Computed values

MgSiO₃ ilmenite, (0001) biaxial strain, ε = -3% by HSE06@PBE => calculated band gap 8.76 eV [experiment: unstrained MgSiO3 (enstatite, Pbca): band gap 8.8 eV (300 K, normal-incidence specular reflectance)]
Cd₄CCl₄ (I4/mmm) by PBE => calculated band gap 0.51 eV
GaN, (0001) biaxial strain, ε = +2% by GW (G0W0@PBEsol) => calculated band gap 2.83 eV [experiment: unstrained GaN (wurtzite, P63mc): band gap 3.39 eV (298 K)]
ordered PbS₀.₂₅Se₀.₅Te₀.₂₅ (C2/m), under uniaxial strain of +2% in the [010] direction by HSE06 => calculated band gap 0.68 eV
Hf2TiVO8 (P2/m) by PBE => calculated band gap 0.00 eV
ordered Zr₀.₂₅Ti₀.₇₅N (Pm3̄m), under uniaxial strain of -2% in the [001] direction by r2SCAN => calculated band gap 0.00 eV
CuAu-ordered Ga₀.₅Al₀.₅N (P4̄m2) by GW (G0W0@PBE) => calculated band gap 4.09 eV
NaBaTiBiO6 (F-43m), +1% uniaxial strain along [001] by PBE (remark: doubtful) => calculated band gap 0.63 eV
ZrVTa2Ti2C6 (P3m1), -3% biaxial strain in the (0001) plane by rSCAN => calculated band gap 0.00 eV
Zr₂PtS₃Se₃, atomically thin sheet by rVV10 => calculated band gap 0.73 eV
GeSiN₂O (P2₁), +2% strain along the [010] axis, no transverse cell relaxation by revTPSS => calculated band gap 3.75 eV
ScCdInO₄ (R3m), pressurized to 5 GPa by HSE06 => calculated band gap 2.81 eV
Si₅CGe₄ (R3m), under uniaxial strain of +3% in the [11̄00] direction by GFN1-xTB (tight binding) => calculated band gap 0.00 eV
Cu, under uniaxial strain of +0.8% in the [111] direction by LDA => calculated band gap 0.00 eV [experiment: unstrained Cu (Fm-3m): band gap 0 eV (a metal, no gap)]
SnC3 (P-4m2) by HSE06@PBE => calculated band gap 1.06 eV
Cu₂ScGaO₄ (P3̄m1) by PBE => calculated band gap 0.88 eV
FeCoNi (Imm2), (001) biaxial strain, ε = +3% by PBEsol => calculated band gap 0.00 eV
Ti₂IrPdSi₄ (Pm), (001) biaxial strain, ε = -1.5% by r2SCAN => calculated band gap 0.00 eV
Mo₂Zr₂TiN₅ (R3̄m) by WC => calculated band gap 0.00 eV
beta-tridymite SiO₂ (P6₃/mmc) by HSE06@PBE => calculated band gap 7.14 eV [experiment: SiO2 (amorphous, fused silica): band gap 9.0 eV (298 K)]
PbSnO₂ (P4mm) by HSE06@PBE => calculated band gap 1.23 eV
ordered W₀.₇₅Mo₀.₂₅SSe (Pmm2), (010) biaxial strain, ε = -2% by GFN1-xTB (tight binding) => calculated band gap 1.30 eV
Cd₄Hg₂SSe₅ (P3m1), (112̄0) biaxial strain, ε = +1.6% by HSE06+D3(BJ) (remark: doubtful: the step to a band edge, which was taken from another method's bands, may not hold here) => calculated band gap 0.49 eV
GeO (Cmce) by LDA => calculated band gap 1.69 eV